{"formula": "CaPb(CN2)2", "sg": "R-3m", "xc": "r2SCAN+rVV10", "mass density [g/cm³]": 4.34, "E_compound − E_competing phases [meV/atom]": 61, "E_coh [eV/atom]": 5.46}
{"formula": "Mg2SI2", "sg": "P3m1", "xc": "r2SCAN+D3", "calculated band gap [eV]": 2.74}
{"formula": "Li3Tl2CuFe2Se6", "sg": "P2", "xc": "DFT (r2SCAN)", "mass density [g/cm³]": 5.46, "E_compound − E_competing phases [meV/atom]": 52, "E_coh [eV/atom]": 3.37}
{"formula": "KCuF4", "sg": "Immm", "xc": "DFT (r2SCAN)", "ΔEf [eV/atom]": -2.19}
{"formula": "BeSbF5", "sg": "Pna21", "xc": "r2SCAN+rVV10", "ΔEf [eV/atom]": -2.92}
{"formula": "inverse spinel NiIn2S4", "sg": "Imma", "observed": "NiIn2S4 (spinel, Fd-3m): density = 4.71 g/cm³ (298 K)", "xc": "DFT (r2SCAN)", "mass density [g/cm³]": 4.72, "E_compound − E_competing phases [meV/atom]": -8, "E_coh [eV/atom]": 3.73}
{"formula": "Hf3Pb2C2", "sg": "R-3m", "case": "no spin", "xc": "DFT (r2SCAN)", "modulus of elasticity in shear [GPa]": 41, "Young modulus [GPa]": 106}
{"formula": "LiInSi2O6 clinopyroxene", "xc": "hybrid DFT (HSE06)", "magnetization M [μB per atom]": 0.00}
{"formula": "CsBiTe2", "sg": "P-3m1", "xc": "hybrid DFT (HSE06)", "calculated minimum direct energy gap [eV]": 1.80}
{"formula": "Eu2IF3", "sg": "P-3m1", "xc": "r2SCAN+rVV10", "mass density [g/cm³]": 6.97, "E_compound − E_competing phases [meV/atom]": 23, "E_coh [eV/atom]": 5.07}
{"formula": "inverse perovskite LiSrH3", "xc": "DFT (r2SCAN)", "calculated minimum direct energy gap [eV]": 3.45}
{"formula": "FeBe3", "sg": "P4/mmm", "xc": "DFT (r2SCAN)", "magnetization M [μB per atom]": 0.08}
{"formula": "BaCaRhH5", "sg": "Imm2", "xc": "hybrid DFT (HSE06)", "calculated band gap [eV]": 1.14}
{"formula": "Sb4As2Te3", "sg": "P-3m1", "xc": "r2SCAN+rVV10", "magnetization M [μB per atom]": 0.00}
{"formula": "cubic perovskite CsSnCl3", "xc": "DFT (r2SCAN)", "bulk modulus K [GPa]": 26}
{"formula": "Ba2AcSbO6", "sg": "R-3", "xc": "hybrid DFT (HSE06)", "ΔEf [eV/atom]": -2.62}
{"formula": "LiZnSb", "sg": "F-43m", "observed": "LiZnSb (GaGeLi type, P63mc): density = 5.222 g/cm³", "xc": "hybrid DFT (HSE06)", "calculated minimum direct energy gap [eV]": 1.52, "mass density [g/cm³]": 5.22}
{"formula": "Li4EuSb2", "sg": "R-3m", "xc": "r2SCAN+rVV10, from the elastic constants", "compressional wave speed in the polycrystal [km s⁻¹]": 4.00, "polycrystalline shear wave velocity vs [km s⁻¹]": 2.55, "Debye characteristic temperature from elastic data [K]": 294}
{"formula": "Y2Ni5Cu5", "sg": "Pmmm", "xc": "DFT (r2SCAN)", "magnetization M [μB per atom]": 0.00}
{"formula": "Gd2Rh2Pd2P3", "sg": "I-4m2", "xc": "DFT (r2SCAN)", "mass density [g/cm³]": 8.82, "E_compound − E_competing phases [meV/atom]": 1, "E_coh [eV/atom]": 5.32, "electronic DOS g(EF) [per eV per atom]": 0.48}
{"formula": "CdMnGa4S8", "sg": "P-4", "xc": "r2SCAN+rVV10", "maximum magnetic moment on an individual atom [Bohr magnetons]": 4.21, "saturation magnetization [T]": 0.00, "magnetic energy difference ΔE = E_other − EFM (lowest-energy other order) [meV per magnetic atom]": -5}
{"formula": "Zr3Pd4Bi4", "sg": "P-43m", "xc": "DFT-PBE", "magnetization M [μB per atom]": 0.00}
{"formula": "Mn6CuZnC2", "sg": "Fm-3m", "xc": "DFT (r2SCAN)", "mass density [g/cm³]": 6.46, "E_coh [eV/atom]": 4.07, "electronic DOS g(EF) [per eV per atom]": 0.307}
{"formula": "ZrTi2AuN", "sg": "P4/mmm", "xc": "DFT (r2SCAN)", "magnetization M [μB per atom]": 0.00}
{"formula": "CoO", "sg": "C2/m", "xc": "r2SCAN+U+rVV10", "magnetization M [μB per atom]": 0.00}
{"formula": "NaFeSe2", "sg": "I-42d", "xc": "DFT (r2SCAN)", "mass density [g/cm³]": 3.71, "E_coh [eV/atom]": 3.47}
{"formula": "Na3Fe2SbO6", "sg": "C2/m", "xc": "r2SCAN+U", "mass density [g/cm³]": 4.84, "E_compound − E_competing phases [meV/atom]": -24}
{"formula": "BiCdO2I", "sg": "P21/m", "xc": "an optimally tuned hybrid (PBE-based, with a spin-orbit correction)", "calculated smallest vertical gap minus fundamental gap at the optimally tuned hybrid level [eV]": 0.19}
{"formula": "PbSnO2", "sg": "P4mm", "xc": "r2SCAN+rVV10", "cell volume per atom [Å3/atom]": 18.3}
{"formula": "MgCl2", "sg": "R-3m", "case": "non-spin-polarized", "observed": "MgCl2 (P-3m1): volume = 22.68 Å³/atom (diffraction)", "xc": "DFT-PBE", "cell volume per atom [Å3/atom]": 26.5}
{"formula": "Ir2BeSi", "sg": "P4/mmm", "xc": "DFT (r2SCAN)", "cell volume per atom [Å3/atom]": 11.9}
{"formula": "BaSmAuSe3", "sg": "Cmcm", "xc": "DFT-PBE", "remark": "4f moments left out", "magnetization M [μB per atom]": 0.00}